β-titanium trichloride by HSE06 → computed least direct gap 2.53 eV
AuSbSe2 (R-3m, rhombohedral) by HSE06 → computed least direct gap 1.84 eV, computed band gap with spin-orbit coupling 0.77 eV, computed least direct gap with spin-orbit coupling 1.81 eV
NaSc2UO6 (R3) by HSE06 → computed least direct gap 3.86 eV
SrSn(PO4)2 (C2/c) by GW (G0W0@r²SCAN) → computed least direct gap 7.47 eV, quasiparticle weight at valence top 0.80, quasiparticle weight at conduction bottom 0.85, computed band gap with spin-orbit coupling 7.27 eV, computed least direct gap with spin-orbit coupling 7.47 eV; vs experiment: SrSn(PO4)2 (phase not stated): optical gap 3.76 eV (UV absorption edge, UV-Vis absorption)
Ti2TlCl8 (P-1, triclinic) by HSE06 → computed least direct gap 0.27 eV
MgLi6Br2Cl6 (Fm-3m, cubic) by HSE06 → computed least direct gap 7.09 eV, computed band gap with spin-orbit coupling 7.00 eV
Fr2ZnF5 (P4/mmm) by HSE06 → computed least direct gap 1.58 eV, computed band gap with spin-orbit coupling 1.58 eV
LiFr2AsO4 (Cmc2_1, orthorhombic) by HSE06 → computed least direct gap 5.24 eV, computed band gap with spin-orbit coupling 5.17 eV, computed least direct gap with spin-orbit coupling 5.22 eV
SrRb4F6 (R-3c, rhombohedral) by r²SCAN → computed least direct gap 6.62 eV
Au2Na4SbP (Amm2, orthorhombic) by HSE06 → computed least direct gap 0.75 eV, computed band gap with spin-orbit coupling 0.61 eV, computed least direct gap with spin-orbit coupling 0.65 eV
InCrSe3 (Cmc21) by HSE06 → computed least direct gap 1.62 eV
Ca2AgWO6 (P1) by HSE06 → computed least direct gap 1.91 eV, computed band gap with spin-orbit coupling 1.83 eV
hexagonal diamond silicon by HSE06 → computed least direct gap 1.69 eV, computed band gap with spin-orbit coupling 0.95 eV; vs experiment: band gap 1.2 eV (4-layer polytype, optical transmission); Si (Fd-3m): smallest direct gap 3.29 eV (single crystal, 300 K, low-field Schottky-barrier electroreflectance)
UO2(H2PO2)2·H2O (P2_1/c, monoclinic) by HSE06 → computed least direct gap 4.52 eV, computed band gap with spin-orbit coupling 4.28 eV, computed least direct gap with spin-orbit coupling 4.28 eV
C4H14F5InN2 (Ibam, orthorhombic) by HSE06 → computed least direct gap 7.52 eV, computed band gap with spin-orbit coupling 7.48 eV
TiRb2Si3O9 (P6_3/m, hexagonal) by HSE06 → computed least direct gap 5.10 eV, computed band gap with spin-orbit coupling 5.10 eV
TaCa2Tl3S6 (C2/m, monoclinic) by r²SCAN+rVV10 → computed least direct gap 1.10 eV, computed band gap with spin-orbit coupling 0.73 eV
AmNi4O8 (C2/m, monoclinic) by HSE06 → computed least direct gap 1.65 eV
Zn2CaN2 (P-3m1, trigonal) by HSE06 → computed least direct gap 1.89 eV, computed band gap with spin-orbit coupling 1.88 eV; vs experiment: band gap 1.9 eV (crystalline Zn2CaN2, powder, 300 K, optical absorption), band gap 1.98 eV (trigonal, isostructural to CaMg2N2, ceramic, 10 K, photoluminescence)
Mg3Ge2O9H4 (P31m, trigonal) by r²SCAN+rVV10 → computed least direct gap 3.54 eV
Li2BF5 (I4_1/amd, tetragonal) by HSE06 → computed least direct gap 10.18 eV, computed band gap with spin-orbit coupling 10.09 eV
MoVAlO6 (P4_2nm, tetragonal) by HSE06 → computed least direct gap 1.81 eV
Ca4Mg4O17P4F3 (C2, monoclinic) by HSE06 → computed least direct gap 3.48 eV
Cs2NiAtO6 (C2/m) by HSE06 → computed least direct gap 2.81 eV, computed band gap with spin-orbit coupling 2.77 eV
La2SF4 (P42/mnm) by HSE06 → computed least direct gap 5.17 eV, computed band gap with spin-orbit coupling 5.17 eV
IrAgLi2Cl8 (P-1, triclinic) by HSE06 → computed least direct gap 0.22 eV
Ga2CaTe4 (I-4, tetragonal) by HSE06 → computed least direct gap 2.49 eV, computed band gap with spin-orbit coupling 2.02 eV, computed least direct gap with spin-orbit coupling 2.24 eV
yttrium heptatantalate (P-6c2, hexagonal) by HSE06 → computed least direct gap 4.83 eV, computed band gap with spin-orbit coupling 4.65 eV, computed least direct gap with spin-orbit coupling 4.74 eV
TcNaRbBr6 (P-31c, trigonal) by HSE06 → computed least direct gap 2.97 eV
VPbTlO5 (C2/c, monoclinic) by HSE06 → computed least direct gap 3.30 eV, computed band gap with spin-orbit coupling 3.01 eV, computed least direct gap with spin-orbit coupling 3.25 eV
FeTlF6 (P-31c, trigonal) by HSE06 → computed least direct gap 4.50 eV, computed band gap with spin-orbit coupling 4.50 eV
Eu2S3O12 (R-3c, rhombohedral) by HSE06 → computed least direct gap 3.08 eV